r²SCAN predicts that Ta3Fe3AlSi5 (#71) has a cell volume per atom of 13.1 A^3/atom.

When BaMoO4 (I41/a) is measured, the optical gap is 4.43 eV (at an unstated temperature, by optical absorption, on a single crystal) and the optical gap is 4.47 eV (scheelite, powder, ball-milled 30 min at 850 rpm, crystallite size 27 nm, UV-Vis absorption). HSE predicts that scheelite-type BaMoO4 has a computed minimum direct band gap of 5.59 eV and a computed band gap with SOC of 5.58 eV.